Simulation summary

BaMg2Au, (001) film, about 13 Å thick (on the ordered crystal's own axes), with Cd for the outermost Mg by DFT-HSE06 → electron work function 3.33 eV
In2Ga5Sb7 [P1], neutral antimony monovacancy (VSb) (site 3 of 7), 28-site supercell, all Δμ = 0 relative to the elemental phases by AM05 (remark: doubtful: it includes the strain energy of another functional's geometry) → E_form 2.19 eV
Ca2IrPt3Si4 [P-4m2], neutral nitrogen interstitial defect (N_i), 30-atom supercell by r2SCAN+SOC → near-Fermi-level density of states (DOS, window half-width ≈ 0.4 eV) 0.339 states/eV per atom
IrNi3Si2 [Pmc21], neutral silicon monovacancy (VSi) (next to 4 Ir and 5 Ni), 24-site supercell, all Δμ = 0 relative to the elemental phases by r2SCAN+SOC (remark: doubtful: it includes the strain energy of another functional's geometry) → E_form 3.02 eV
rock-salt lutetium monosulfide by DFT-HSE06 → cell volume per atom 19.4 Å^3/atom; vs measured: volume = 18.85 Å³/atom (diffraction)
CaY3Zr2N6 [C2/m] by optB88-vdW (remark: doubtful: it includes the strain energy of another functional's geometry) → ΔE_f -2.15 eV per atom
SnGe2SiSe4S4 [P2] by DFT-PBEsol → transverse elastic wave velocity in the polycrystal 1.743 km/s, Debye temperature from elastic wave velocities 194.6 K
Ba2NiB2O6 [C2/m] by AM05 (remark: doubtful: it includes the strain energy of another functional's geometry) → ΔE_f -2.36 eV per atom